Calculated properties

| Formula | Symmetry | Case | lab value | Theory | Volume per atom [Å^3/atom] |
|---|---|---|---|---|---|
| zirconium chloride | P2/c | pressure: 8 GPa | ZrCl4 (P2/c) at ambient pressure: volume = 27.82 Å³/atom (diffraction) | PBE+D3(BJ) | 21.2 |